First-principles data

DFT (PBE) run on AgIn2 (R3m), +1.5% uniaxial strain along [11-20] (remark: doubtful: the cells may differ in a second way, such as a distortion that only some of them made, so their differences needn't come from the stated change) finished: volume = 24.0 Å³ per atom; vs measured: unstrained AgIn2 (I4/mcm): volume = 22.17 Å³/atom (diffraction)
PBE+D3 run on tetragonal AgO4I (I-42m, No. 121), +0.8% biaxial strain in the (001) plane finished: volume = 16.8 Å³ per atom; vs measured: unstrained AgO4I (I41/a): volume = 14.51 Å³/atom (diffraction)
DFT (PBEsol) run on cubic BiFeCaPbO6 (F-43m, No. 216) finished: volume = 13.2 Å³ per atom
DFT (PBE) run on monoclinic V2NbHfO8 (C2/m, No. 12), no spin finished: volume = 11.2 Å³ per atom
SevenNet-0 (machine-learned potential) run on LuF3 (P-3m1), -2.4% uniaxial strain along [0001] finished: volume = 13.5 Å³ per atom
PET-MAD-S 1.6 (machine-learned potential) run on monoclinic Mo2NbSi6 (C2/m, No. 12) finished: volume = 13.7 Å³ per atom
DFT (PBEsol) run on Ta2CS (R-3m) finished: volume = 13.5 Å³ per atom
PBE+D3(BJ)+U run on tetragonal Sn3ZnO4 (P4mm, No. 99), at 3 GPa finished: volume = 15.8 Å³ per atom